Calculated properties

formula  space group  system  method  remark  result  expt.
Nb₃WO₈  Pm3̄m, cubic  uniaxial [111] strain of +2.4%  PBEsol+DMFT  -  largest screened d-shell local moment in the paramagnetic phase 1.437 μ_B; max. instantaneous d moment 1.889 μ_B; mass enhancement m*/m 3.324  -
MgSn₄Se₅  C2/m, monoclinic  at the lattice parameters of MgPb₄Se₅  HSE06 hybrid DFT  -  calculated Eg (direct) 0.706 eV  -
Sr₃BAsO₃  P6₃/mmc, hexagonal  -  HSEsol  -  calculated Eg (direct) 2.828 eV  -
RbAu₂PSe₄  I222, orthorhombic  -  r2SCAN meta-GGA  -  effective mass of electrons 0.74 m0  -
A15 Nb3Si  Pm-3n  +2% biaxial strain in the (001) plane  mBEEF  -  V/N 16.6 Å3/atom  unstrained Nb3Si (Pm-3m): volume = 18.79 Å³/atom (diffraction)
Zn₃SSeTe  Cm, monoclinic  -  DFT (PBEsol)  doubtful  static relative permittivity 10.6  -
InGaO₃ II  -  sheared by +0.75% between the [0001] and [112̄0] axes  DFT (PBEsol)  -  E(ε) − E(0) 0.188 meV/atom; shearing stress (τ) 0.696 GPa  -
Mg4AuCu  I422  -  DFT (PBEsol)  -  bulk elastic modulus 65 GPa  -
Ca3SeO6  R-3  -  DFT (PBEsol)  -  lowest optical phonon frequency at Γ (imaginary shown as negative) 131.3 cm⁻¹; average electronic part of the relative permittivity 3.901; isotropic average of the lattice thermal conductivity tensor at 300 K 2.471 W/m·K; κL (⊥ c, 300 K) 2.558 W/m·K; c-axis κ_lat at 300 K 2.296 W/m·K; mean κ_lat of the monoisotopic crystal at T = 300 K 2.478 W/m·K  -
ScPdSi  P6̄2m, hexagonal  -  r2SCAN meta-GGA  -  V/N 16.3 Å3/atom  -
B₃NP₂  Imm2, orthorhombic  -  DFT (PBEsol)  -  effective mass of electrons 0.38 m0  -
Hf2N2Se  Immm  -  r2SCAN+D3(BJ)  -  static relative permittivity 24.8  -
Be₂SSe  P4̄m2, tetragonal  external pressure of 1.5 GPa  DFT (PBEsol)  -  V/N 15.2 Å3/atom  -
BaLaMnO₄  I4mm, tetragonal  -  r2SCAN meta-GGA  -  density 6.526 g/cm³; ⟨dNN⟩ 2.168 Å; a-axis lattice constant 3.905 Å; lattice parameter c 13.19 Å; average of the 5 shortest interatomic distances from the Mn site 1.972 Å  -
Rb₃Cr₃TeS₅  Cm, monoclinic  -  DFT (PBEsol)  -  V/N 22.2 Å3/atom  -
Mg₂TaIn  P4/mmm, tetragonal  -  DFT (PBEsol)  -  calculated bandgap energy 0.00 eV  -
TlBiCl6  P312  -  SevenNet-0+D3(BJ) (machine-learned potential)  -  V/N 30.3 Å3/atom  -
MgCdZn₂TeS₃  Cm, monoclinic  -  HSE06 hybrid DFT  -  calculated bandgap energy 2.11 eV  -
Mg₆CuZn  I4/mmm, tetragonal  -  LAK  -  DOS within ~0.2 eV of EF 0.330 states/eV per atom  -
PbGe7  I-42m  -  GFN1-xTB (tight binding)  -  V/N 26.1 Å3/atom  -
Mn₂CoNi₉  P3̄m1, trigonal  -  PBEsol+SOC  -  magnetic moment 1.16 μB per atom  -
Sc₂LaNi  P4mm, tetragonal  -  HSE06 hybrid DFT  -  calculated bandgap energy 0.00 eV  -
A7 Sb  -  -  PET-OMAD-S (machine-learned potential)  -  V/N 29.8 Å3/atom  volume = 29.99 Å³/atom (78 K, diffraction)
beta-MoB  Cmcm  +0.5% biaxial strain in the (010) plane  PET-OMat-S (machine-learned potential)  -  V/N 10.4 Å3/atom  unstrained MoB (I41/amd): volume = 10.23 Å³/atom (diffraction)
Zn₃ScAlS₆  R3m, rhombohedral  -  HSE06+D3(BJ)  -  effective mass of electrons 0.68 m0  -
LaZrZn₆  P6̄m2, hexagonal  -  MACE-MPA-0 (machine-learned potential)  -  bulk elastic modulus 68 GPa  -
Heusler Ru₂MnGa  -  -  r2SCAN meta-GGA  not the ground state; without LO-TO splitting  top zone-centre optical mode 255 cm⁻¹  -
TaRu2Ge  Fm-3m  -  r2SCAN+SOC  -  DOS within ~0.2 eV of EF 1.301 states/eV per atom; average Fermi velocity 1.811 10⁵ m/s  -
Mg₃HfPd₄  P4/mmm, tetragonal  -  PET-OMat-S (machine-learned potential)  -  bulk elastic modulus 94 GPa  -
Zr3RhGa5  P-62m  -  DFT (PBEsol)  -  V/N 16.8 Å3/atom  -
In₃Y₂SbTe₆  Cm, monoclinic  -  mTASK  -  calculated bandgap energy 0.69 eV  -
Cd4PbS4Se  R3m  on the lattice of Cd4HgS4Se  DFT (PBEsol)  without LO-TO splitting  top zone-centre optical mode 322 cm⁻¹  -